| Formula | Space group | System | measured | Method | Remark | Result |
|---|---|---|---|---|---|---|
| SnO | Pmn2_1, orthorhombic | (100) in-plane biaxial strain of -1% | unstrained SnO (P4/nmm): volume = 17.46 Å³/atom (diffraction) | CHGNet 0.3.0+D3(BJ) (machine-learned potential) | - | average volume per atom 18.4 Å³/atom |
| CsMnFeCl6 | P-31c | - | - | HSE06 | not the ground state | maximum spin magnetic moment on a single atom 4.613 μ_B |
| SnZnGePAs | P1, triclinic | - | - | r²SCAN+rVV10 | - | enthalpy of formation -0.07 eV per atom |
| MnFe8Ni3 | Pmmm | at 2.5 GPa | - | r2SCAN | - | density of states within about 0.4 eV of the Fermi energy 0.642 states/eV per atom; spin polarization near the Fermi level -55.12 %; maximum spin magnetic moment on a single atom 3.490 μ_B |
| HgCu2SiO4 | Pmn2_1, orthorhombic | - | - | SevenNet-l3i5 (machine-learned potential) | - | enthalpy of formation -1.16 eV per atom |
| ordered BeSiP1.5As0.5 | C2, monoclinic | - | - | SCAN+rVV10 | - | hole conductivity effective mass (directional harmonic mean) 0.285 m0 |
| GaNb3N | Cmcm, orthorhombic | (001) in-plane biaxial strain of +0.8% | - | r²SCAN+SOC | - | density of states within about 0.2 eV of the Fermi energy 0.463 states/eV per atom |
| CuAg | Pmma | on the lattice of AgAu | - | HISS | - | density of states within about 0.2 eV of the Fermi energy 0.262 states/eV per atom |
| ZnPt2 | Fd-3m, cubic | - | - | PBEsol | - | average volume per atom 16.5 Å³/atom |
| MgPb4S3Se2 | I4mm, tetragonal | - | - | HSE06 | - | calculated bandgap energy 1.25 eV |
| Al2RuB2 | P4/mbm, tetragonal | - | - | HSE06 | - | lowest optical-branch frequency at the BZ center (negative for an imaginary mode) 145.7 cm^-1 |
| Ca3Ga3Sn2VO14 | P321 | - | - | PET-OMAD-S+D3(BJ) (machine-learned potential) | - | lowest optical-branch frequency at the BZ center (negative for an imaginary mode) -144.2 cm^-1 |
| AuMnSc2C | P4/mmm, tetragonal | - | - | PET-OMat-S (machine-learned potential) | not the ground state | C44 60.33 GPa; VRH Poisson's ratio 0.248; polycrystalline longitudinal sound velocity 5.297 km s⁻¹; transverse acoustic velocity vT in polycrystalline form 3.065 km s⁻¹; elastic Debye temperature θD 405.9 K |
| ordered PbS0.25Se0.25Te0.5 | Cmmm, orthorhombic | - | - | r2SCAN | - | calculated bandgap energy 0.37 eV |
| C6H4N2Se | P2_1/c, monoclinic | - | - | PET-OMAD-S+D3(BJ) (machine-learned potential) | - | lowest optical-branch frequency at the BZ center (negative for an imaginary mode) 36.19 cm^-1 |
| C7H3BrN4 | P2_1, monoclinic | P = 1.5 GPa | - | LDA | - | hole conductivity effective mass (directional harmonic mean) 1.401 m0 |
| Ba2SrO3 | C2/m | C2 order | - | SevenNet-0 (machine-learned potential) | - | arithmetic mean of the Voigt and Reuss shear moduli 33.61 GPa; VRH-averaged elastic modulus E 86.51 GPa; highest Γ-point phonon frequency of the simulation cell 375.4 cm^-1; energy difference ΔE with respect to the Immm ordered configuration -1.043 meV atom⁻¹; VRH Poisson's ratio 0.287; polycrystalline longitudinal sound velocity 4.511 km s⁻¹ |
| Pt3TaSe8 | C2/m, monoclinic | P = 4 GPa | - | HSE06+D3(BJ) | - | calculated bandgap energy 0.00 eV |
| Ge2BiSc3Te8 | Pm | +0.5% uniaxial strain along [010] | - | r²SCAN+rVV10 | - | longest Te–neighbour distance in the first coordination sphere 3.362 Å; mean ε_trans -0.144 % |
| C6H18Cl4P2Si | P21/c | at 2 GPa | - | r²SCAN+rVV10 | doubtful | electron effective mass m* 2.45 m0 |
| ordered Cd0.5Hg0.5Se | P-4m2, tetragonal | - | - | PBEsol+D3(BJ) | - | enthalpy of formation -0.28 eV per atom |
| K2MnS2 | Ibam | +1.5% uniaxial strain along [100], other dimensions held | unstrained K2MnS2 (orthorhombic K2MnS2 type, Ibam): ordered moment = 2.279 μB (single crystal, for Mn, 4 K, single-crystal neutron diffraction) | LAK | - | maximum spin magnetic moment on a single atom 4.370 μ_B |
| AlGaPbBr6 | R3 | - | - | r²SCAN+D3(BJ) | - | electron effective mass m* 2.04 m0 |
| C10HgMn2O10 | P-1, triclinic | (010) in-plane biaxial strain of +3% | - | HSE06 | - | calculated bandgap energy 3.71 eV |
| TiMoSe4 | Cmmm, orthorhombic | - | - | OFR2 | - | enthalpy of formation -0.67 eV per atom |
| LiScO2 | R-3m | - | - | B3LYP | - | lowest optical-branch frequency at the BZ center (negative for an imaginary mode) -86.63 cm^-1 |
| Ga6AsP5 | C222, orthorhombic | uniaxial strain ∥ [010]: -0.8% | - | r2SCAN | - | longest Ga–neighbour distance in the first coordination sphere 2.424 Å; mean ε_trans 0.238 % |
| ordered HgS0.25Se0.75 | C2/m, monoclinic | - | - | MACE-MPA-0 (machine-learned potential) | - | arithmetic mean of the Voigt and Reuss shear moduli 17.63 GPa; VRH-averaged elastic modulus E 47.58 GPa; VRH Poisson's ratio 0.350; polycrystalline longitudinal sound velocity 2.871 km s⁻¹; transverse acoustic velocity vT in polycrystalline form 1.380 km s⁻¹; elastic Debye temperature θD 160.1 K |
| HfPdAg | I4mm | +1% uniaxial strain along [110], other dimensions held | - | vdW-DF2 | - | density of states within about 0.2 eV of the Fermi energy 0.464 states/eV per atom; mean carrier speed at the Fermi energy 4.761 10⁵ m/s; strain energy 1.353 meV atom⁻¹; uniaxial stress (+ tensile, − compressive) 2.127 GPa |
| TaBa3O6 | C2/m, monoclinic | - | - | TPSS | - | calculated bandgap energy 0.00 eV |
| Ni4YMg | F-43m, cubic | - | a = 7.023 Å (C15b, 298 K, phase in as-cast multiphase alloy, some Cu on Ni sites, XRD Rietveld refinement) | r2SCAN | - | lattice parameter along the a axis 6.941 Å; volumetric mass density 6.912 g/cm³; average nearest-neighbor distance ⟨dNN⟩ 2.577 Å; shortest bond length from Mg to its first coordination sphere 2.875 Å; longest Mg–neighbour distance in the first coordination sphere 3.005 Å |
| purple plague (AuAl2) | Fm-3m | +2% uniaxial strain along [110] | - | TM | - | density of states within about 0.2 eV of the Fermi energy 0.303 states/eV per atom; mean carrier speed at the Fermi energy 10.71 10⁵ m/s; strain energy 1.923 meV atom⁻¹; uniaxial stress (+ tensile, − compressive) 2.051 GPa |